Calculated properties

C<sub>8</sub>H<sub>12</sub>S<sub>4</sub> (space group P-1) was studied in BEEF-vdW, where its calculated bandgap equals 1.64 eV.
LuCo<sub>3</sub>CuC (lutetium cobalt copper carbide) (space group P6/mmm) (fixed LaCo<sub>3</sub>CuC cell) was studied in GGA-PBEsol, where its DOS within ~0.4 eV of E<sub>F</sub> equals 1.063 states/eV per atom.
monoclinic BaBiO<sub>3</sub> (space group C2/m) (+3% uniaxial strain parallel to [001]) was studied in r2SCAN meta-GGA, where its largest Bi–ligand distance in the first coordination shell equals 2.325 Å and its average lateral strain equals -0.917 %.
Within HSE06+D3, PS<sub>3</sub>F (space group Pc) (under biaxial strain of +1.2% in the (100) plane) is found to have a lattice constant a of 5.963 Å, a b lattice parameter of 6.598 Å, a cell parameter along the c axis of 7.183 Å, a calculated density of 1.992 g cm⁻³, an average nearest-neighbour interatomic distance of 1.816 Å and a shortest S–neighbor distance in the first coordination shell of 1.888 Å.
MgHfCo<sub>2</sub> intermetallic (space group Fm-3m) was studied in DFT-LDA, where its DOS within ~0.2 eV of E<sub>F</sub> equals 0.363 states/eV per atom and its average electron speed at the Fermi level equals 3.537 10⁵ m/s.
Within GGA-PBEsol, CdIn<sub>4</sub>Sb<sub>4</sub>Se (space group R3m) is found to have a volume of 33.5 A^3/atom.
Within r2SCAN meta-GGA, CrFe<sub>2</sub>Si<sub>3</sub> (chromium iron silicide) (space group Cmmm) is found to have a volume of 13.6 A^3/atom.
Within SevenNet-0 (machine-learned potential), Mg<sub>3</sub>SnZn<sub>3</sub>O<sub>7</sub> (magnesium tin zinc oxide) (space group R3m) is found to have a volume of 13.1 A^3/atom.
Within vdW-DF-C09, CaTa2O6 (space group C2/m) is found to have a ΔE<sub>f</sub> of -3.26 eV per atom.
Y<sub>4</sub>Pt<sub>4</sub>GaSn intermetallic (space group P4/m) was studied in PET-OMAD-S (machine-learned potential), where its volume equals 20.9 A^3/atom.
Ir<sub>2</sub>Co<sub>8</sub>CuNi intermetallic (space group C2) was studied in PET-OMat-S (machine-learned potential), where its G<sub>H</sub> equals 90.86 GPa, its E<sub>VRH</sub> equals 229.9 GPa, its Poisson's ratio (Hill) equals 0.265, its polycrystalline longitudinal elastic wave velocity v<sub>l</sub> equals 4.952 km s⁻¹, its transverse wave speed c<sub>T</sub> in a polycrystalline solid equals 2.799 km s⁻¹ and its θ<sub>D</sub> from the mean sound velocity equals 408.6 K.
Within CHGNet 0.3.0 (machine-learned potential), Zr<sub>4</sub>Ir<sub>2</sub>Co intermetallic (space group R-3m) is found to have a volume of 19.6 A^3/atom.
RuAgF<sub>6</sub> (ruthenium silver fluoride) (space group R-3) (-2.4% uniaxial strain parallel to [0001]) was studied in SCAN (remark: doubtful: the run may have ended in a false, metastable or unconverged electronic or spin state), where its net spin moment equals 0.06 μB/atom.
LiMg<sub>3</sub>Hf<sub>4</sub>Co<sub>6</sub> intermetallic (space group Pm) was studied in vdW-DF2, where its ΔE<sub>f</sub> equals -0.18 eV per atom.
In2AlP2As (space group P3m1) was studied in r2SCAN meta-GGA, where its ΔE<sub>f</sub> equals -0.45 eV per atom.
Within r2SCAN meta-GGA, AgSn<sub>2</sub>Se<sub>3</sub> (silver tin selenide) (space group Immm) (biaxially strained by +2% in the (001) plane, cell otherwise fixed) is found to have an average nearest-neighbour interatomic distance of 2.935 Å, a shortest Sn–neighbor distance in the first coordination shell of 2.936 Å and a largest Sn–ligand distance in the first coordination shell of 2.950 Å.
Within PET-OMat-S (machine-learned potential), Sr<sub>2</sub>CuF<sub>6</sub> (strontium copper fluoride) (space group Cmce) (-1% uniaxial strain parallel to [100]) is found to have a volume of 15.5 A^3/atom. Experimentally, unstrained Sr2CuF6 (Cmce) has a volume of 14.88 Å³/atom (diffraction).
NiAs-type BeTe (space group P63/mmc) (at 10 GPa) was studied in HSE03, where its volume equals 17.0 A^3/atom.
Within PET-OMat-S (machine-learned potential), Zr<sub>8</sub>Cu<sub>2</sub>GaPd intermetallic (space group P422) is found to have a ΔE<sub>f</sub> of -0.29 eV per atom.
Within GGA-PBEsol, GeSi<sub>5</sub> (space group C222) (under biaxial strain of +3% in the (001) plane) is found to have a volume of 21.2 A^3/atom.
Within r2SCAN meta-GGA, Ba<sub>3</sub>Sc<sub>2</sub>Bi<sub>4</sub> intermetallic (space group C2/m) (under biaxial strain of +1.5% in the (100) plane) is found to have a calculated lowest direct bandgap of 0.731 eV.
Within GGA-PBEsol, Zn<sub>2</sub>SSe (space group P3m1) is found to have a stiffness matrix element C13 of 41.88 GPa, a stiffness matrix element C33 of 135.7 GPa, a stiffness matrix element C44 of 25.52 GPa, a Poisson's ratio (Hill) of 0.311, a polycrystalline longitudinal elastic wave velocity v<sub>l</sub> of 4.809 km s⁻¹ and a transverse wave speed c<sub>T</sub> in a polycrystalline solid of 2.519 km s⁻¹.
V<sub>2</sub>TiWS<sub>8</sub> (vanadium titanium tungsten sulfide) (space group Pmm2) was studied in HISS, where its max. atomic spin moment m<sub>s</sub> equals 1.242 μB.
CsAcTe<sub>2</sub> (cesium actinium telluride) (space group P6<sub>3</sub>/mmc) was studied in r2SCAN+rVV10, where its effective mass of electrons equals 0.49 m_0.
B2PAs (space group R3m) (-2.4% biaxial strain in the (10-10) plane) was studied in r2SCAN-L, where its effective mass of electrons equals 0.32 m_0.
Within HSE06 hybrid DFT, Cu<sub>4</sub>O<sub>3</sub> (copper oxide) (space group I4<sub>1</sub>/amd) (-0.75% uniaxial strain parallel to [100]) is found to have a max. atomic spin moment m<sub>s</sub> of 0.726 μB. Experiment gives unstrained Cu4O3 (I41/amd) an ordered moment of 0.46 μB (single crystal, for Cu, single-crystal neutron diffraction).
β-ZrSi (space group Cmcm) (-3% uniaxial strain along [001]) was studied in HISS, where its DOS within ~0.2 eV of E<sub>F</sub> equals 0.212 states/eV per atom, its average electron speed at the Fermi level equals 6.044 10⁵ m/s, its E<sub>strain</sub> equals 10.15 meV atom⁻¹ and its axial stress under uniaxial loading (tensile positive) equals -6.666 GPa.
GeBrF3 (space group Cmc21) (at 3 GPa) was studied in r2SCAN+rVV10, where its volume equals 16.5 A^3/atom.
Ga<sub>4</sub>AlBAs<sub>6</sub> (space group P3m1) was studied in PET-OMat-S (machine-learned potential), where its stiffness matrix element C44 equals 37.31 GPa, its Poisson's ratio (Hill) equals 0.245, its empirical Vickers hardness estimate equals 6.223 GPa, its polycrystalline longitudinal elastic wave velocity v<sub>l</sub> equals 5.043 km s⁻¹, its transverse wave speed c<sub>T</sub> in a polycrystalline solid equals 2.930 km s⁻¹ and its θ<sub>D</sub> from the mean sound velocity equals 345.0 K.
Within r2SCAN meta-GGA, HfFeAl<sub>5</sub> intermetallic (space group P4/mmm) (at 2.5 gigapascals) is found to have a DOS within ~0.2 eV of E<sub>F</sub> of 0.358 states/eV per atom.
IrSnS<sub>4</sub> (iridium tin sulfide) (space group P2/m) was studied in r2SCAN+D3(BJ), where its DOS within ~0.2 eV of E<sub>F</sub> equals 0.441 states/eV per atom.
TiMo<sub>2</sub>S<sub>8</sub> (titanium molybdenum sulfide) (space group P-3m1) (fixed ZrMo<sub>2</sub>S<sub>8</sub> cell) was studied in DFT-LDA (remark: doubtful: the gap is so narrow that the bands may be inverted), where its hole conductivity effective mass (directional harmonic mean) equals 0.791 m_0.